DFT results

Al4As3Sb in R3m was studied in PBEsol, where its average volume per atom equals 24.4 Å³ per atom.
Within TPSS, PtIrGe2Si2 in R-3m, No. 166 is found to have a density of states N(E) averaged over approximately EF ± 0.2 eV of 0.211 states/eV per atom.
Mg8TiSi3O16 in Pm was studied in SevenNet-l3i5 (machine-learned potential), where its average volume per atom equals 10.9 Å³ per atom.
Within Stillinger-Weber (force field), Hg2Cd3S4Se in I-4m2, No. 119 is found to have a lowest zone-center optical phonon frequency (negative if imaginary) of 49.25 1/cm.
Within PBEsol, ScIn3S6 in R-3 is found to have an average volume per atom of 21.6 Å³ per atom.
Ga2Os in Fddd, No. 70 was studied in PET-OMAD-S (machine-learned potential), where its ΔEf equals -0.18 eV atom⁻¹.
Within PBEsol, V2Zr3C3N2 in I4/mmm, No. 139 is found to have a ΔEf of -1.06 eV atom⁻¹.
Within PBEsol, AgZrHf in P4/mmm, No. 123 is found to have an average volume per atom of 20.2 Å³ per atom.
CuCoTi in I4mm, No. 107 (biaxially strained by +0.8% in the (001) plane) was studied in r2SCAN, where its average volume per atom equals 12.9 Å³ per atom.
Within PBEsol, PtRh2Mo in Pmm2, No. 25 (under uniaxial strain of +2.25% in the [010] direction) is found to have a density of states N(E) averaged over approximately EF ± 0.2 eV of 1.070 states/eV per atom, a mean Fermi velocity ⟨vF⟩ of 3.599 10⁵ m/s, a strain energy per atom of 8.457 meV/atom and a longitudinal stress in uniaxial tension (+) or compression (−) of 8.478 GPa.
Within SevenNet-l3i5 (machine-learned potential), Pd3Cu2 in R-3m is found to have an average volume per atom of 14.2 Å³ per atom.
Within MS2, Mg5TeSe4 in Immm, No. 71 (remark: doubtful) is found to have a conduction-band effective mass of 0.29 m_e.
MnTe in F-43m (-0.75% biaxial strain in the (111) plane) was studied in PBEsol, where its density of states N(E) averaged over approximately EF ± 0.2 eV equals 0.626 states/eV per atom, its mean Fermi velocity ⟨vF⟩ equals 2.083 10⁵ m/s, its spin polarisation near the Fermi level equals -56.24 %, its maximum site-projected spin moment equals 4.246 μ_B, its magneto-crystalline anisotropy energy per atom (positive values indicate an easy axis) equals 0.027 meV/atom and its MCA energy density (+ easy axis, − easy plane) equals 0.141 MJ/m³. When unstrained MnTe (NiAs type, P63/mmc) is measured, the ordered moment is 5 μB (for Mn).
Ga2AuAgTe8 in P-1, No. 2 was studied in OFR2, where its density of states N(E) averaged over approximately EF ± 0.4 eV equals 0.445 states/eV per atom.
Co4RuMo in F-43m, No. 216 was studied in PET-OMat-S (machine-learned potential) (remark: without LO-TO splitting), where its top zone-centre optical mode equals 400 1/cm.
Cu4O3 in I41/amd, No. 141 (biaxially strained by -0.8% in the (110) plane) was studied in PBEsol (remark: doubtful), where its average volume per atom equals 11.7 Å³ per atom. In experiments on unstrained Cu4O3 (I41/amd), the volume is 12.09 Å³/atom (diffraction).